Within r2SCAN meta-GGA, rhombohedral Sc$_2$In$_2$AlN$_5$ (R$\bar{3}$m) (remark: without LO-TO splitting) is found to have a highest zone-center phonon frequency of 683 cm⁻¹. chalcopyrite MgSiP$_2$ (at p = 1 GPa) was studied in DFT (PBEsol), where its volume equals 20.4 Å³ per atom. Measurements on MgSiP2 (I-42d) at ambient pressure find a volume of 20.65 Å³/atom (diffraction). Within mBJ, trigonal ordered Sn$_{0.25}$Si$_{0.75}$ (P3m1) (biaxially strained by +0.75% in the (0001) plane) is found to have a calculated band gap of 0.57 eV. Within DFT-LDA, pyrite-type SiP2 (Pa-3) is found to have a volume of 15.1 Å³ per atom. Experiment gives it a volume of 15.36 Å³/atom (diffraction).